trigonal BaZrWO6 (space group #149) by DFT (PBEsol) → mean atomic volume 16 Å³ per atom
orthorhombic Sr3GeO4 (space group #38) by hybrid DFT (HSE06) → mean atomic volume 16 Å³ per atom
B1 cadmium sulphide by PET-OMat-S (machine-learned potential) → mean atomic volume 21 Å³ per atom [expt.: CdS (F-43m): volume 24.81 Å³/atom (diffraction)]
MgZnTe2 (space group P-4m2), +2.4% uniaxial strain along [001] by TM → mean atomic volume 31 Å³ per atom
Ba2LiO2Br (space group R-3m) by r²SCAN+D4 → mean atomic volume 26 Å³ per atom
hexagonal Ag3Au (space group #194) by PET-OMAD-S (machine-learned potential) → mean atomic volume 17 Å³ per atom
tetragonal lanthanum aluminum germanide (space group #109) by PET-OMat-S (machine-learned potential) → mean atomic volume 24 Å³ per atom [expt.: volume 23.23 Å³/atom (diffraction)]
hexagonal YZnAs (space group #187) by optB88-vdW → mean atomic volume 21 Å³ per atom
B20 cobalt monosilicide (space group #198) by DFT-LDA → mean atomic volume 10 Å³ per atom
FeGa2 (space group Fddd) by r²SCAN+rVV10 → mean atomic volume 13 Å³ per atom
marcasite-type nickel diarsenide by DFT (r2SCAN) → mean atomic volume 16 Å³ per atom [expt.: volume 16.29 Å³/atom (diffraction)]
triclinic Ga4Se3S5 (space group #1), -1.2% biaxial strain in the (001) plane by DFT-LDA → mean atomic volume 21 Å³ per atom
monoclinic Sr2ZnNBi (space group #11) by DFT (PBEsol) → mean atomic volume 25 Å³ per atom
delta-titanium mononitride by MACE-MPA-0 (machine-learned potential) → mean atomic volume 10 Å³ per atom [expt.: volume 9.49 Å³/atom (diffraction)]
tetragonal Ta2VC3 (space group #123) by DFT (PBEsol) → mean atomic volume 10 Å³ per atom
Ga7P2Bi2Sb3 (space group R3m) by SevenNet-l3i5 (machine-learned potential) → mean atomic volume 27 Å³ per atom
tetragonal NbVO5 (space group #129) by DFT (PBEsol) → mean atomic volume 13 Å³ per atom
tetragonal Pd2InTi (space group #123) by TPSS → mean atomic volume 17 Å³ per atom
cubic ScNi4Zn (space group #216) by WC → mean atomic volume 12 Å³ per atom
triclinic HfZrSSe2Te (space group #1) by HSE06+D3(BJ) → mean atomic volume 25 Å³ per atom
rhombohedral CuBr3 (space group #166) by DFT (PBEsol) → mean atomic volume 25 Å³ per atom
Zr5Nb (space group C2/m) by DFT (PBEsol) → mean atomic volume 21 Å³ per atom
hexagonal Hf3CN2 (space group #189) by r²SCAN+D3(BJ)-ATM → mean atomic volume 12 Å³ per atom
orthorhombic BaAu2Si (space group #59) by mBEEF → mean atomic volume 25 Å³ per atom